Computed values

We ran PBE on cubic Cl3KPb and found that its calculated electronic band gap is 2.17 eV.

We ran B3LYP on Ga4N6ScY (space group Cm, #8) and found that its calculated electronic band gap is 4.34 eV.

We ran HSE06 on Ba3Hf2O9Sn (space group Pmmm, #47) (same cell size and shape as Ba3Ti2SnO9) and found that its calculated electronic band gap is 4.71 eV.

We ran PBE on ZrO2 (space group Pca21) (+2% biaxial strain in the (100) plane) and found that its calculated electronic band gap is 3.67 eV. As measured, ZrO2 (phase not stated) has a band gap of 5.8 eV (gate oxide).

When tetragonal GeO2 (ε_biax = -3% in the (001) plane) is calculated with HSE06@PBE, the calculated electronic band gap is 3.29 eV. As measured, unstrained GeO2 (rutile, P42/mnm) has a band gap of 4.68 eV (10 K, optical absorption).

We ran GFN1-xTB (tight binding) on CGeSi2 (space group Pmm2, #25) and found that its calculated electronic band gap is 0.00 eV.

We ran HSE06@PBE on Cd2SSe (space group R3m) (+3% biaxial strain in the (0001) plane, other dimensions held) and found that its calculated electronic band gap is 1.45 eV.

When MoTe4Ti (space group P-6m2, #187) (shear strain of +3% between the [11-20] and [0001] directions) is calculated with r2SCAN+SOC, the calculated electronic band gap is 0.00 eV.

We ran HSE06 on CuAu-I ordered InGaAs2 (space group P-4m2) and found that its calculated electronic band gap is 0.71 eV. In experiments on Ga0.5In0.5As (alloy, F-43m), the band gap is 0.81 eV.

When InGaAl2N4 (space group P3m1) is calculated with WC, the calculated electronic band gap is 1.01 eV.

We ran r²SCAN on Ga3HfNi12 (space group P4/mmm, #123) (ε_biax = +2% in the (001) plane) and found that its calculated electronic band gap is 0.00 eV.

We ran GW (G0W0 from PBE) on w-AlN (ε_biax = -3% in the (11-20) plane) and found that its calculated electronic band gap is 6.01 eV. In the lab, unstrained AlN (adamantine, P63mc) shows a band gap of 6.2 eV (300 K).

When c-BN (+1.5% uniaxial deformation along [111]) is calculated with GW (G0W0 from LDA), the calculated electronic band gap is 6.27 eV. In the lab, unstrained BN (cubic, F-43m) shows a band gap of 6.4 eV.

When CuOScTe (space group Pmm2, #25) is calculated with PBE0 (remark: doubtful: the step to a band edge, which was taken from another method's bands, may not hold here), the calculated electronic band gap is 1.03 eV.

When GeO8Si2Zr (space group P3, #143) (under 2 GPa) is calculated with PBE0@PBE, the calculated electronic band gap is 7.33 eV.

When Ge3Si (space group P-4m2) is calculated with LDA, the calculated electronic band gap is 0.23 eV.

We ran WC on Gd2O2S (space group I4/mmm, #139) and found that its calculated electronic band gap is 2.22 eV. In the lab, Gd2O2S (P-3m1) shows an optical gap of 4.6 eV (roughly, at an unstated temperature).

We ran LDA on CdPbSe3Sn (space group I4mm, #107) (under 2 GPa) and found that its calculated electronic band gap is 0.00 eV.

We ran PBE+D3(BJ) on NbW2TaSe8 (space group P3m1) and found that its calculated electronic band gap is 0.00 eV.

When Ga2In2P3Sb (space group Amm2, #38) (ε = -2.4% along [100], all other strain components zero) is calculated with PBE, the calculated electronic band gap is 0.00 eV.

We ran LDA on CdCrTe2 (space group R3m, #160) and found that its calculated electronic band gap is 0.00 eV.

When AlN2Sc (space group Pmn2_1, #31) (ordered Pm structure with 50% unlike-atom pairs) is calculated with HSE06, the calculated electronic band gap is 3.64 eV.

When HfO8Ti2W (space group Pmm2, #25) (ε_biax = -1.5% in the (001) plane) is calculated with LDA, the calculated electronic band gap is 0.00 eV.

We ran PBE on Ta (space group Im-3m, #229) (under 2 GPa) and found that its calculated electronic band gap is 0.00 eV. In the lab, Ta (Im-3m) at ambient pressure shows a band gap of 0 eV (a metal, no gap).

We ran PBEsol on a sheet of HfSnS2Se2 (+1.5% biaxial strain in its plane) and found that its calculated electronic band gap is 0.00 eV.

We ran PBE on O6SnSr2Ti (space group Pmm2, #25) and found that its calculated electronic band gap is 2.17 eV.

We ran PBEsol+SOC on CuLuOsY (space group F-43m, #216) and found that its calculated electronic band gap is 0.00 eV.

We ran GW (G0W0 from PBE) on Al2GaN3 (space group P3m1, #156) and found that its calculated electronic band gap is 4.21 eV. In the lab, Al2GaN3 (alloy, P63mc) shows a band gap of 4.87 eV (film, optical transmittance and reflectance).

We ran HSE06@PBE on MoO6W (space group Pmm2, #25) (shear strain of +3.38% between the [010] and [100] directions) and found that its calculated electronic band gap is 1.82 eV.

We ran PBEsol on M'-type O4TaY (ε_biax = -0.8% in the (001) plane) and found that its calculated electronic band gap is 4.08 eV. When unstrained O4TaY (P2/c) is measured, the band gap is 5.1 eV (powder, absorption edge and luminescence excitation).

When L10 FePd (spin polarisation off) is calculated with PBEsol, the calculated electronic band gap is 0.00 eV.

We ran PBE on K4NaAgCl6 (space group Cmmm) (+2.25% shear strain between [010] and [001]) and found that its calculated electronic band gap is 2.78 eV.